monoclinic AuCl3 (gold trichloride) (P2_1/c); HSE06 hybrid DFT; volume: 33.5 Å³ per atom [experiment: volume = 26.81 Å³/atom (diffraction)]
orthorhombic VIr; DFT-LDA; volume: 13.1 Å³ per atom [experiment: volume = 13.67 Å³/atom (diffraction)]
monoclinic Fe1 Pb4 S14 Sb6 (P2_1/c); DFT (PBE); volume: 25.3 Å³ per atom [experiment: volume = 23.81 Å³/atom (diffraction)]
Magnéli phase tetravanadium heptoxide; r2SCAN+D3; volume: 9.9 Å³ per atom [experiment: volume = 9.82 Å³/atom (diffraction)]
Heusler Ni2NbGa; rVV10; volume: 13.7 Å³ per atom
CaSi2B2O8 (Pnma); r2SCAN+rVV10; volume: 10.4 Å³ per atom [experiment: volume = 10.45 Å³/atom (298 K, diffraction)]
hexagonal LaBr3 (P63/m); B3LYP; volume: 33.9 Å³ per atom [experiment: volume = 30.98 Å³/atom (diffraction)]
tetragonal La2O2Te (lanthanum oxytelluride) (I4/mmm); AM05; volume: 21.7 Å³ per atom [experiment: volume = 22.13 Å³/atom (diffraction)]